Ca2Ag (space group I4/mmm) / r²SCAN+D4 / heat of formation -0.14 eV per atom
AgLaSn (space group I4/mmm, tetragonal) / MS-PBEl (remark: doubtful: it includes the strain energy of another functional's geometry) / heat of formation -0.56 eV per atom
trilithium phosphate (space group I-42m, tetragonal) / MS2 / heat of formation -2.53 eV per atom [observed: Li3PO4 (phase not stated): formation enthalpy -2095.8 kJ/mol (298.15 K)]
Hf7ZrAl4 (space group Cm) / r2SCAN / heat of formation -0.23 eV per atom
ordered Cd0.25Mg0.75O (space group Cmmm, orthorhombic) / BEEF-vdW / heat of formation -2.30 eV per atom
BaPdSi3 (space group I4mm) / MACE-MPA-0 (machine-learned potential) / heat of formation -0.48 eV per atom
HfPdAgZn (space group F-43m, cubic) / rMS-RPBEl / heat of formation -0.37 eV per atom
ordered Mg0.25Hg0.5Zn0.25Se0.25Te0.75 (space group Cm, monoclinic) / PET-OMat-S (machine-learned potential) / heat of formation -0.44 eV per atom
V2ReCuAs2 (space group Imma) / r2SCAN / heat of formation -0.20 eV per atom
Ca2ScNbO6 (space group Fm-3m, cubic) / HSE06 / heat of formation -3.12 eV per atom
Co8Al3C (space group P422) / LDA (remark: doubtful: it includes the strain energy of another functional's geometry) / heat of formation 0.15 eV per atom
ZrNiAuAl (space group P-3m1, trigonal) / HSE06 / heat of formation -0.65 eV per atom
TiAs2O6F2 (space group P-3m1, trigonal) / rVV10 / heat of formation -1.93 eV per atom
ordered ZrPTe0.5Se0.5 (space group Imm2, orthorhombic) / r2SCAN / heat of formation -1.12 eV per atom
BiHBr2 (space group P63/mmc) / MS-PBEl (remark: doubtful: it includes the strain energy of another functional's geometry) / heat of formation -0.22 eV per atom
TiRhAl (space group P63/mmc) / PBEsol / heat of formation -0.78 eV per atom
half-Heusler ZrNiGe (space group F-43m) / LDA / heat of formation -0.89 eV per atom
IrGe (space group Pnma, orthorhombic) / LDA (remark: doubtful: it includes the strain energy of another functional's geometry) / heat of formation -0.26 eV per atom [observed: formation enthalpy -66.21 kJ/mol (direct synthesis calorimetry)]
CdZn5S4Te2 (space group Cm, monoclinic) / HSE06 / heat of formation -0.77 eV per atom
LiMgPdSn-type MnFeCoSi / PBEsol / heat of formation -0.44 eV per atom
ScMoV4 (space group F-43m, cubic) / HSE06 / heat of formation 0.16 eV per atom
rubidium dibromoiodide (space group P63/mmc, hexagonal) / HSE06 / heat of formation -1.09 eV per atom
NbAu2 (space group P6/mmm, hexagonal) / r2SCAN / heat of formation -0.17 eV per atom
Ti2Co3Al (space group R-3m, rhombohedral) / AM05 / heat of formation -0.42 eV per atom